Within HSE06, ordered Hf₀.₂₅Zr₀.₅Ti₀.₂₅O₂ in I4̄2m, No. 121 (-1% equibiaxial strain in (001)) is found to have a mean atomic volume of 11 Å³ per atom.
Within r²SCAN, chalcopyrite AlLiTe₂ is found to have a mass density of 3.978 g/cc, a ⟨dNN⟩ of 2.665 Å, an a-axis lattice constant of 6.389 Å, a lattice constant c of 11.83 Å and an average nearest-neighbor distance at the 4-coordinate Li site of 2.774 Å. In the lab, it shows a = 6.351, c = 11.691 Å.
AsScSe in I4/mmm, No. 139 was studied in SOGGA11, where its arithmetic mean of the Voigt and Reuss shear moduli equals 51.81 GPa, its polycrystalline Young's modulus (Hill) equals 131.7 GPa, its c11 equals 175.8 GPa, its c12 equals 92.12 GPa, its c13 equals 40.96 GPa and its c33 equals 171.6 GPa.
CaCu₄Zn₂ in I4/mmm, No. 139 was studied in PET-OMAD-S (machine-learned potential), where its formation enthalpy equals -0.1 eV atom⁻¹.